First-principles data

Compound	Space group	System	Theory	Remark	Result	measured
B2 CoFe	-	+1% [111] uniaxial strain	DFT-PBEsol	-	unit cell dimension a 2.804 Å; density ρ 8.645 g/cm³; mean nearest-neighbour (NN) spacing 2.422 Å; shortest Fe–neighbor distance in the first coordination shell 2.422 Å; maximum distance from Fe to its first-shell neighbors 2.448 Å; mean transverse strain ε_trans -0.230 %	unstrained CoFe (wairauite, Pm-3m): density 8.2 g/cm³; unstrained CoFe (CsCl type (B2), Pm-3m): a = 2.855 Å
Sc2AlN3	C2/m	-	DFT (LDA)	-	electron band mass 0.28 mₑ	-
Pt3S3Te2Se	-	sheet, -1% biaxial strain in its plane	DFT-PBE	-	mean nearest-neighbour (NN) spacing 2.497 Å; geometric thickness (center to center of the outermost atoms) 2.706 Å; shortest S–neighbor distance in the first coordination shell 2.456 Å; maximum distance from S to its first-shell neighbors 2.469 Å	-
BaSrHfZrO₆	P4/nmm	-	DFT-PBEsol	-	volume 14 Å^3/atom	-
ZrSSe	P3̄m1	lattice parameters set to SnSSe values	PBE+D3(BJ)	without LO-TO splitting	ω_max(Γ) 312 cm-1	-
MoSn₂ intermetallic	P6₂22	ε_biax = +1.6% in the (0001) plane, all other strains zero	DFT-PBEsol	without LO-TO splitting	ω_max(Γ) 205 cm-1	-
Cs₆OCl₄	R3̄c	(0001) in-plane biaxial strain of +1%	DFT-PBE	-	volume 42 Å^3/atom	unstrained Cs6OCl4 (R-3c): volume 38.18 Å³/atom (diffraction)
Sc	Im-3m	-	DFT-PBEsol	-	volume 24 Å^3/atom	Sc (P63/mmc): volume 24.97 Å³/atom (diffraction)
Zr₂SnPtS₈ (zirconium tin platinum sulfide)	C2/c	-	revPBE	-	electron band mass 0.70 mₑ	-
Cs₂PdCuF₆ (cesium palladium copper fluoride)	Fm3̄m	-	WC	-	density of states N(E) averaged over approximately EF ± 0.2 eV 0.405 states/eV per atom	-
orthorhombic tridymite (silicon(IV) oxide)	C222₁	ε_biax = +2.4% in the (001) plane, all other strains zero	PET-MAD-S 1.6 (machine-learned potential)	-	strain energy per atom 3.344 meV per atom; mean in-plane normal stress in the tension-positive convention 1.615 GPa	-
BaPO₃	P2₁/c	-	HSE06@PBE	-	computed electronic band gap 6.7 eV	-